At the HSE06@PBE level, a BaCl2F2Sr(110) slab (Imma, no. 74) (4.3-Å-thick slab) shows a calculated energy gap of 6.81 eV.
According to rSCAN, a neutral vacant As site (site 1 of 2) in As2Ga5P3 (Cm, no. 8) (calculated in a cell of 30 atoms) has a calculated width of the largest electronic gap close to E_F of 0.611 eV and a calculated HOMO-LUMO gap of 0.000 eV. When undoped GaAs0.4P0.6 (alloy, F-43m) is measured, the band gap is 2.1 eV (300 K).
According to r²SCAN, a ThCr2Si2-type Ir2Si2Y(100) slab (12.0-Å-thick slab) has a specific surface energy of 2.25 J/m2.
At the GGA-PBE level, Ag incorporated on the Ge sublattice in rutile GeO2 (P42/mnm, no. 136) (Ag doping level: 12.5%) (remark: doubtful) shows a cell spin magnetic moment of 0.500 μB and a maximum local spin moment of 0.171 μB.